Computed values

formula  symmetry  case  functional  remark  result  measured
HfMgPtZn  F4̄3m  (001) plane strained biaxially by +1.5%, remaining dimensions unchanged  LDA  -  electronic DOS in a window of about ±0.2 eV centered on the Fermi energy 0.444 states/eV per atom; mean carrier speed at the Fermi energy 4.260 10⁵ m/s; strain energy 7.446 meV/atom; average in-plane stress (tensile positive) 4.587 GPa  -
Br₆CdSr₂  P3̄1m  pressure: 1.5 GPa  RS-DDH  -  calculated direct gap E_g,dir 5.375 eV  -
InPd  Pm3̄m  [111] axis strained uniaxially by +1.5%  HSE06  -  electronic DOS in a window of about ±0.2 eV centered on the Fermi energy 0.266 states/eV per atom; mean carrier speed at the Fermi energy 12.95 10⁵ m/s; strain energy 2.229 meV/atom; axial stress under uniaxial loading (tensile positive) 2.352 GPa  -
Ga2SbS4  I4/m  +0.8% biaxial strain in the (001) plane  r2SCAN  without LO-TO splitting  highest phonon wavenumber at q = 0 (without LO–TO splitting) 393 cm^-1  -
GeIr₂Zn  Fm3̄m  -  SOGGA  -  softest optical mode frequency at q = 0 (negative if unstable) 144.9 cm^-1  -
Ba3AsBr3  Pm-3m  -  r2SCAN  doubtful  ⟨ε_∞⟩ 4.501; zero-frequency electronic refractive index (directional average) 2.122  -
Ag₂GeSe₄Zn  I4̄  -  MS0  -  heat of formation -0.31 eV per atom  -
AlN₆ScY₄  C2/m  -  PBEsol  -  G_H 113.6 GPa; Young's modulus E in the Hill approximation 281.2 GPa; maximum phonon frequency at Γ (simulation cell) 605.8 cm^-1; VRH Poisson's ratio 0.237; speed of sound (longitudinal, polycrystalline) 7.768 km/s; transverse elastic wave velocity in the polycrystal 4.557 km/s  -
Mn₂OsSn  F4̄3m  -  PET-OMat-S (machine-learned potential)  -  bulk elastic modulus 59 GPa  -
AlCuHg₂Se₄  I4̄2m  -  PBEsol  -  G_H 19.70 GPa; Young's modulus E in the Hill approximation 53.32 GPa; single-crystal elastic constant C11 75.69 GPa; single-crystal elastic constant C12 51.37 GPa; single-crystal elastic constant C13 53.35 GPa; single-crystal elastic constant C33 77.99 GPa  -
C₆Ti₅V  P3̄m1  -  PBEsol  -  bulk resistivity at room temperature 36.2 micro-ohm cm  -
BrCa₂Cl₅Li₂  P1  -  HSE06  -  effective mass of electrons 0.41 mₑ  -
L12 Pt₃Ti  -  [111] axis strained uniaxially by -1%  r2SCAN  -  electronic DOS in a window of about ±0.2 eV centered on the Fermi energy 0.358 states/eV per atom; mean carrier speed at the Fermi energy 2.792 10⁵ m/s; strain energy 1.780 meV/atom; axial stress under uniaxial loading (tensile positive) -3.801 GPa  -
HfN₄Ti₃  Pmm2  -  r2SCAN  -  volume 10.1 Å³/atom  -
SeSnSrTe  Pmm2  -  OFR2  -  heat of formation -1.14 eV per atom  -
CuRbTe  P6̄m2  -  PBEsol  -  volume 30.0 Å³/atom  -
AsLi₂Ni₄P₃  Amm2  -  PBEsol  -  calculated band gap 0.00 eV  -
CaRaSeTe  R3m  -  r2SCAN  -  static relative permittivity 12.2  -
As₃In₄N  R3m  (0001) plane strained biaxially by -2.4%, remaining dimensions unchanged  PBEsol  -  softest optical mode frequency at q = 0 (negative if unstable) 28.75 cm^-1  -
TiNb2Al  P42/mmc  -  MACE-MPA-0 (machine-learned potential)  -  volume 17.4 Å³/atom  -
Al2S3  R-3c  at 4 GPa  PET-MAD-S 1.6 (machine-learned potential)  -  softest optical mode frequency at q = 0 (negative if unstable) 179.8 cm^-1  -
AlAsIn₃Sb₃  Amm2  -  HSE06  -  volume 31.9 Å³/atom  -
La₄O₁₂Ti₃  R3̄  +1.5% biaxial strain parallel to (0001)  HSE06  -  calculated band gap 4.43 eV  unstrained La4O12Ti3 (R-3): band gap = 3.95 eV (powder, diffuse reflectance onset)
InAl2P2As  Imm2  -  SCAN+rVV10  doubtful  m_h* (harmonic average over directions) 0.523 mₑ  -
AsIn₄NSb₂  Cm  -  HSE06  -  volume 27.5 Å³/atom  -
Pd₄S₅Se₃  P3m1  -  LDA  doubtful: it includes the strain energy of another functional's geometry  heat of formation -0.36 eV per atom  -
Ag₂GeS₃SeZn  Cm  -  HSE06  -  volume 22.5 Å³/atom  -
CsCl-type CoSi  -  +1% strain along [001], no Poisson relaxation  HSE12s  -  softest optical mode frequency at q = 0 (negative if unstable) 266.3 cm^-1  -
stannite Cu₂MnS₄Sn  -  +0.5% biaxial strain parallel to (110)  PET-OMat-S (machine-learned potential)  -  strain energy 0.368 meV/atom; average in-plane stress (tensile positive) 0.567 GPa  -
AgCuIn₃La  P6̄m2  -  PET-MAD-S 1.6 (machine-learned potential)  -  bulk elastic modulus 84 GPa  -
CaZnTeO5  C2/c  -  PBEsol  -  heat of formation -1.77 eV per atom  -
MgZn3Ge4O12  C2  -  PBEsol  -  G_H 50.18 GPa; Young's modulus E in the Hill approximation 129.7 GPa; maximum phonon frequency at Γ (simulation cell) 808.9 cm^-1; mixing energy relative to MgGeO₃ and ZnGeO₃ in the C2/c structure -1.362 meV/atom; VRH Poisson's ratio 0.292; speed of sound (longitudinal, polycrystalline) 5.708 km/s  -